Computed values

Rh2Cu2Zn3 (R-3m), (0001) surface plane, 12.0 Å thin film by LDA → vacuum work function 4.8 eV
LaYBC2 (I4mm), neutral missing La atom, supercell size: 25 atoms by r2SCAN+SOC → electronic density of states near the Fermi level (within about 0.4 eV) 0.229 states/eV per atom
Cs2Mn3Se4 (Ibam), neutral missing Se atom, supercell size: 36 atoms by GGA-PBEsol (remark: not the ground state; doubtful: it relaxed to a cell whose proportions differ from the given one's by over 8%) → net spin magnetization integrated over the cell 58 μB, largest atomic spin magnetic moment 4.296 μB
Ba2TaS2Se2 (I4/mmm), (100) surface plane, 11.9 Å thin film by PET-MAD-S 1.6 (machine-learned potential) → surface energy γ 0.6 J/m^2
CsNa5Bi2 (P3m1) by PET-MAD-S 1.6+D3(BJ) (machine-learned potential) → elastic tensor component C44 6.53 GPa, Poisson's ratio (Voigt–Reuss–Hill average) 0.209, polycrystalline longitudinal sound velocity 2.688 km s⁻¹, polycrystalline transverse sound velocity 1.630 km s⁻¹, Debye temperature from elastic constants 162.9 K
LaRhGa (P4/nmm) by GGA-PBEsol → min. optical phonon freq. at Γ (imag. as negative) 82.92 cm⁻¹
TiS2I2, Cl-on-S substitution (site 1 of 2) in a sheet, 1 out of 12 by r²SCAN → unit-cell edge length a 7.158 angstrom, cell length b 11.83 angstrom, vertical distance between the top and bottom atoms 5.229 angstrom, average distance from the dopant site to its nearest neighbor 2.087 angstrom, change in the in-plane area per atom -0.967 %
ZrV3Mo2N6 (P3m1), neutral V vacancy (site 2 of 3), 48-atom cell by HSE → electronic density of states near the Fermi level (within about 0.4 eV) 0.369 states/eV per atom
BaIrP (Cmce), (001) surface plane, 7.7 Å thin film by HSE → computed band gap Eg 0.3 eV
TlGaO2 (Ima2) by r²SCAN → V/N 16 A^3/atom
ScZnSn (Pnma) by r2SCAN+SOC → electronic density of states near the Fermi level (within about 0.4 eV) 0.498 states/eV per atom
cubic La2O3, Nb-on-La substitution (site 1 of 2), 1 out of 16 by HSE (remark: doubtful: the moment doesn't fit the electron count, so bands are partly filled on this k-mesh) → computed width of the largest electronic gap close to EF 3.200 eV, computed energy gap between occupied and unoccupied states 0.000 eV, net spin magnetization integrated over the cell 1.75 μB, largest atomic spin magnetic moment 0.726 μB [measured: La2O3 (C-form, Ia-3): optical gap = 5.6 eV (film, onset of strong absorption, UV absorption edge)]
BaGa3Al4 (P4/mmm), Ca-on-Ba substitution, 1 out of 4 by HSE → ΔE_sub 0.7 eV
chalcopyrite MgSiP2 (I-42d), Re substituting for Mg, 6.25% Re by HSE (remark: doubtful) → computed width of the largest electronic gap close to EF 0.624 eV, computed energy gap between occupied and unoccupied states 0.624 eV [measured: undoped MgSiP2 (chalcopyrite, I-42d): band gap = 2.03 eV (298 K, pseudodirect, E perpendicular to c, photoconductivity)]
InPd4Sb3 (Imm2), (010) surface plane, 11.2 Å thin film by HSE (remark: doubtful: it includes the strain energy of another functional's geometry) → surface energy γ 1.1 J/m^2
Ti2GeO6 (C2/c), (010) surface plane, 12.3 Å thin film by HSE (remark: doubtful: it includes the strain energy of another functional's geometry) → surface energy γ 1.5 J/m^2
MnFe3PdNi (Pm), Au-on-Pd substitution, 1 out of 6 by r2SCAN+rVV10 → electronic density of states near the Fermi level (within about 0.4 eV) 0.661 states/eV per atom, near-EF spin polarization -59.31 %
TlOCl, I substituting for Cl in a sheet, 1 in 8 by r²SCAN (remark: doubtful) → VBM depth below vacuum 7.5 eV
ScAl4N5 (I-4m2), neutral Al self-interstitial, supercell size: 50 atoms by HSE → largest displacement of a host atom 1.231 angstrom
Sr3GeO (Pnma), (001) surface, 3.5 Å film by GGA-PBEsol → VBM depth below vacuum 2.6 eV
ferroelectric LiTaO3 (R3c) by HSE → computed band gap Eg 5.4 eV [measured: optical gap = 4.7 eV (near-stoichiometric ferroelectric LiTaO3, UV-visible-NIR absorption)]
Sr3In4Ge2 (C2/m), (010) surface plane, 4.6 Å thin film by GGA-PBEsol → vacuum work function 3.2 eV
KHgSe, (001) film, about 7 Å thick (on the ordered crystal's own axes) by GGA-PBEsol → electron affinity χ 2.4 eV
Y2Pt2In (P4/mbm), (100) surface plane, 3.8 Å thin film by WC (remark: doubtful) → electronic density of states near the Fermi level (within about 0.2 eV) 0.844 states/eV per atom